DFT results

With PBE+D3(BJ), we obtain for the clinoenstatite-type MgGeO<sub>3</sub>(001) surface (7.7 Å film) a conduction band minimum below the vacuum level of 4.85 eV. Calculations on a free-standing 2D crystal of Sb<sub>2</sub>Se<sub>2</sub>Te in No. 166 (3 layers) with r2SCAN+D4 yield a conduction band minimum below the vacuum level of 4.67 eV. Calculations on the HgZnSeTe(11-20) surface in No. 156 (6.5 Å film) with PBEsol yield a conduction band minimum below the vacuum level of 4.12 eV. Calculations on a sheet of orthorhombic GeS in Pnma (3 layers) with rev-vdW-DF2 yield a conduction band minimum below the vacuum level of 3.77 eV. When GeS (Pnma) is measured, the electron affinity is 4.11 eV (photoemission ionisation energy minus band gap). With HSEsol, we obtain for a (0001) slab of MgSnO<sub>3</sub> (magnesium tin oxide) (about 10 Å thick, with Cd for the outermost Mg) a conduction band minimum below the vacuum level of 3.33 eV. With HSE06, we obtain for the (110) surface of zinc-blende SiGe in F-43m (4.0 Å film, hydrogen-capped) a conduction band minimum below the vacuum level of 2.59 eV. With rev-vdW-DF2, we obtain for a sheet of MoO3-II in P21/m (1 layer) a conduction band minimum below the vacuum level of 7.02 eV. In experiments on MoO3 (Pnma), the electron affinity is 6.4 eV. Calculations on a free-standing 2D crystal of SnGeS<sub>2</sub>Se<sub>2</sub> in No. 8 (2 layers) with PBE+D3(BJ) yield a conduction band minimum below the vacuum level of 5.56 eV.